Computed values

crystal; symmetry; experiment; theory; atomic volume [A^3/atom]
zinc blende mercury(II) selenide; F4̄3m, cubic; volume 28.07 Å³/atom (diffraction); LAK; 31.5
In3AlP3As; Aem2; -; PET-MAD-S 1.6 (machine-learned potential); 24.9
zinc blende indium monophosphide; -; volume 25.41 Å³/atom (diffraction); GFN1-xTB (tight binding); 26.7
Ni₅Pt₃GeSi₇; Pm, monoclinic; -; r2SCAN; 13.3